DFT results

TiSbSe2Te2 (Pm); SevenNet-l3i5 (machine-learned potential) (remark: doubtful: it includes the strain energy of another functional's geometry); ΔEf: -0.50 eV/atom
HfTiO4 (I41md); PBEsol; ΔEf: -3.38 eV/atom; vs experiment: HfTiO4 (orthorhombic alpha-PbO2 type, disordered, Pbcn): formation enthalpy = -2034 kJ/mol (powder, 298 K, oxide-melt solution calorimetry with tabulated oxide enthalpies)
ordered Cs0.5Na0.5Au (P4/mmm, No. 123); revPBE (remark: doubtful: it includes the strain energy of another functional's geometry); ΔEf: -0.27 eV/atom
GeSb2Se2Te2 (R3m, No. 160), 2D form, thickness 1 layer; MACE-MPA-0 (machine-learned potential) (remark: doubtful: it includes the strain energy of another functional's geometry); ΔEf: -0.18 eV/atom
Cu3AgO2 (R-3m, No. 166); r2SCAN; ΔEf: -0.44 eV/atom
Ge4Te3Se (R3m); PBEsol (remark: doubtful: it includes the strain energy of another functional's geometry); ΔEf: -0.10 eV/atom
Hf2ZrS4Se2 (Cm); PET-OMat-S+D3(BJ) (machine-learned potential); ΔEf: -1.57 eV/atom
Co2NiSi6 (I4/mmm, No. 139); PBEsol (remark: doubtful: it includes the strain energy of another functional's geometry); ΔEf: -0.50 eV/atom
ordered Zn0.5Cd0.5Ni2O4 (F-43m, No. 216); WC (remark: doubtful: it includes the strain energy of another functional's geometry); ΔEf: -1.01 eV/atom
TaSiAs (P4/nmm, No. 129); r2SCAN; ΔEf: -0.54 eV/atom
NbSSe (R3m, No. 160), 2D form, thickness 1 layer; PET-MAD-S 1.6 (machine-learned potential) (remark: doubtful: it includes the strain energy of another functional's geometry); ΔEf: -1.08 eV/atom
ordered Ta0.5Nb0.5N (Pmm2, No. 25); MACE-MPA-0 (machine-learned potential); ΔEf: -1.09 eV/atom
PdZrWS6 (Cm, No. 8); PET-MAD-S 1.6 (machine-learned potential) (remark: doubtful: it includes the strain energy of another functional's geometry); ΔEf: -0.90 eV/atom
Zr4TiN5 (R-3m); r2SCAN; ΔEf: -1.96 eV/atom
ordered Al0.2In0.4Ga0.4Sb (P1, No. 1); SevenNet-l3i5 (machine-learned potential); ΔEf: -0.14 eV/atom
BaCaZnN2 (Cmcm, No. 63); r2SCAN; ΔEf: -0.65 eV/atom
ordered InSb0.75P0.25 (P-43m, No. 215); LDA; ΔEf: -0.09 eV/atom
In3AlGa2Se6 (Cm, No. 8); MACE-MPA-0+D3(BJ) (machine-learned potential) (remark: doubtful: it relaxed to a cell whose proportions differ from the given one's by over 8%); ΔEf: -0.50 eV/atom
Li3LaAg4 (Im-3m, No. 229); PET-OMAD-S (machine-learned potential); ΔEf: -0.02 eV/atom
orthorhombic magnesium germanium nitride; PET-OMAD-S (machine-learned potential); ΔEf: -0.71 eV/atom
ordered Sn0.375Ge0.625S0.5Se0.5 (Pm, No. 6); r²SCAN+rVV10; ΔEf: -0.35 eV/atom
ScGa2Al3N6 (C2/m, No. 12); r2SCAN; ΔEf: -1.10 eV/atom
CdCl2-type nickel diiodide, 2D form, thickness 1 layer; rev-vdW-DF2 (remark: not the ground state); ΔEf: -0.34 eV/atom
Pd2Se3S (Pc); optB88-vdW (remark: doubtful: it includes the strain energy of another functional's geometry); ΔEf: -0.22 eV/atom